Calculated properties

Compound  Symmetry  measured  Theory  Volume [Å3/atom]
C6H18HgMnN4Sb2Se5  P-1  volume 12.73 Å³/atom (296 K, diffraction)  r²SCAN+rVV10  12.4